First-principles data

LiMnSBr (Pmn21) by LDA+U, by the generalised Bloch theorem => spin-spiral period from the generalized Bloch theorem 11 angstrom
Mn-Pd-Pt compound MnPdPt (Pmmm), (010) surface by DFT (r2SCAN) => surface formation energy 1.9 J/m2
Fe-Ni compound FeNi (Fd3̄m), (100) surface by DFT-PBEsol => surface formation energy 2.7 J/m2
Zr2(CN2)N2 (Immm) by the RPA on formation and cohesion (on r2SCAN's orbitals) => E_coh (RPA) 6.51 eV atom⁻¹
TbZrVO6 (P4/nmm) by DFT (r2SCAN) (remark: 4f moments left out) => magnetic moment per atom 0.0 μ_B/atom
ZrSnW2N6 (P-3) by r2SCAN+rVV10 => volume 15 A^3/atom
Ni3SiO5 (P21/m) by r2SCAN+U => formation energy from the elements -1.9 eV atom⁻¹
Be2SiON2 (Pmc21) by DFT (r2SCAN) => shear modulus 177 GPa, elastic modulus 423 GPa
Cr-Ru-Al compound Cr₂Ru₃Al (P3̄m1), (213̄2) surface by DFT-PBEsol => vacuum work function 4.4 eV
c-Hf₃N₄ by DFT (r2SCAN) => volume 11 A^3/atom; vs experiment: volume 10.75 Å³/atom (diffraction)
barium rhodium selenide (Ba₃RhSe₅) (P1̄) by DFT (r2SCAN) => formation energy from the elements -1.7 eV atom⁻¹
Si₂Se₃ (R3̄c) by r2SCAN+rVV10 => volume 26 A^3/atom
Al2WO6 (P-31m) by GW (G0W0@r2SCAN) => theoretical band gap 4.1 eV
lithium tantalum oxide (Li₂TaO₃) (P1̄) by DFT (r2SCAN) => volume 9 A^3/atom
BaSr₂Mn₂Si₄O₁₄ (C2) by r2SCAN+U => formation energy from the elements -3.0 eV atom⁻¹
antifluorite Be₂C, (111) surface by r2SCAN+rVV10 => ionization energy 3.5 eV
strontium iron osmium oxide (SrFe₅OsO₁₁) (Pnma) by r2SCAN+U => K0 179 GPa
Ni₂Sb₂Se₅ (P3̄m1) by r2SCAN+rVV10 => ρ_calc 6.35 g/cm³, decomposition energy (negative if stable) 80 meV atom⁻¹, cohesive energy of the solid 3.47 eV atom⁻¹, DOS at the Fermi level 0.03 per eV per atom
Na₉Li₄Fe₃Zr₃Ti₅O₂₇ (P1) by DFT (r2SCAN) => shear modulus 58 GPa, elastic modulus 143 GPa
bismuth zirconium oxide (Bi₂ZrO₆) (P312) by DFT (r2SCAN) => ρ_calc 7.64 g/cm³, decomposition energy (negative if stable) 110 meV atom⁻¹, cohesive energy of the solid 4.90 eV atom⁻¹
Cu₂PSe₄F (P4̄2m) by r2SCAN+rVV10 => formation energy from the elements -0.5 eV atom⁻¹
ScReMn₂Fe₆Ge₂ (P3m1) by rVV10 (remark: the magnetic order is undecided) => maximum on-site magnetic moment 3.06 μ_B, saturation magnetisation μ_0M_s 1.15 T, spin polarization ratio at the Fermi energy (absolute value) 22 %, E(lowest non-FM order) − E(FM) 0.0 meV per magnetic atom
CuFeHf2O6 (P-1) by r2SCAN+U => maximum on-site magnetic moment 3.97 μ_B, saturation magnetisation μ_0M_s 0.00 T, E(lowest non-FM order) − E(FM) -23 meV per magnetic atom
molybdenum selenide (MoSe₄) (P4/mmm) by r2SCAN+rVV10 => magnetic moment per atom 0.0 μ_B/atom